DFT results

crystal; space group; system; method; remark; result; measured
trigonal Ga3N2As; P3m1, No. 156; -2% biaxial strain in the (10-10) plane; PBEsol; -; volume per atom 14.3 Å³/atom; -
monoclinic C3BrN; P2_1/m, No. 11; -; HSE06+D3; -; volume per atom 20.4 Å³/atom; -
tetragonal In2GaAlSb4; P-4m2, No. 115; -; PBEsol; -; "elastic stiffness constant C44 30.39 GPa; Poisson's ratio (Hill) 0.282; theoretical Vickers hardness (Hv, empirical model) 3.552 GPa; polycrystalline longitudinal elastic wave velocity vl 3.807 km s⁻¹; aggregate shear-wave velocity VS 2.098 km s⁻¹; ΘD (elastic) 220.2 K"; -
orthorhombic HfGeO4 (hafnium germanate); Cmmm, No. 65; +3% biaxial strain in the (001) plane; r²SCAN; -; volume per atom 11.4 Å³/atom; unstrained HfGeO4 (I41/a): volume 10.34 Å³/atom (diffraction)
BaMg2O3; Immm; -2.25% biaxial strain in the (010) plane; PBEsol; -; calculated direct band gap 3.431 eV; -
face-centered cubic platinum; -; -; HSEsol; -; calculated band gap Eg 0.00 eV; band gap 0 eV (a metal, no gap)
cubic LiCu3; Pm-3m, No. 221; -; HSE06; -; volume per atom 12.2 Å³/atom; -
monoclinic V2Ga3; C2/m, No. 12; -; PBEsol; -; bulk modulus B0 138 GPa; -
triclinic CaGe2O5; P-1, No. 2; -2% biaxial strain in the (100) plane; r2SCAN+D3(BJ)-ATM; -; "E(ε) − E(0) 8.948 meV/atom; mean in-plane stress (negative in compression) -6.470 GPa"; -
rhombohedral CsKGaInCl6; R3, No. 146; -; PBEsol; -; bulk modulus B0 21 GPa; -
tetragonal Ag4I3Br; I-42m, No. 121; -; GFN1-xTB (tight binding); -; ΘD (elastic) 129.6 K; -
Mg2AuAg; Fm-3m; started as Fm-3m; LAK; -; "DOS near EF (about ±0.2 eV) 0.262 states/eV per atom; average Fermi velocity 13.24 10⁵ m/s"; -
tetragonal Ta2Pb; I4/mmm, No. 139; -3.6% biaxial strain in the (110) plane, other dimensions held; HSE06; -; calculated band gap Eg 0.00 eV; -
monoclinic Sr2Cd4AlInSi2; C2, No. 5; at 1 GPa; HISS; -; calculated band gap Eg 0.00 eV; -
ZrTiZn; I4mm; -; PET-OMat-S (machine-learned potential); -; bulk modulus B0 97 GPa; -
B2S2Te9; C2; -; r2SCAN+D3(BJ); -; DOS near EF (about ±0.4 eV) 0.445 states/eV per atom; -
scheelite-type lutetium orthovanadate; I4_1/a, No. 88; +1% biaxial strain in the (110) plane, other dimensions held; PBEsol; -; calculated direct band gap 2.519 eV; unstrained LuVO4 (I41/amd): band gap 3.8 eV (single crystal)
triclinic MgInGaTe2S2; P1, No. 1; -; PBEsol; -; volume per atom 27.8 Å³/atom; -
trigonal MgSnTeO6; P312, No. 149; -; PBEsol; doubtful; harmonic mean of the directional hole effective masses 3.353 mₑ; -
orthorhombic Cd2PtAg; Pmmm, No. 47; -; HSE06; -; calculated band gap Eg 0.00 eV; -
monoclinic RuHCl6; C2/m, No. 12; at 2 GPa; LDA; -; largest local magnetic moment (spin contribution) 1.333 Bohr magnetons; -
Sr6CuN; C2/m; -; r2SCAN+D3(BJ); -; volume per atom 38.4 Å³/atom; -
cubic MgLaCd2; Fm-3m, No. 225; -; PBEsol; -; "DOS near EF (about ±0.2 eV) 0.434 states/eV per atom; average Fermi velocity 6.819 10⁵ m/s; intraband plasma frequency ωp (isotropic average) 4.759 eV; ⟨ρλ⟩ (orientational average) 15.51 10⁻¹⁶ Ω m²"; -
Ti2Pt2GeSi; R3m; -1.5% uniaxial strain along [0001]; r²SCAN; -; calculated band gap Eg 1.02 eV; -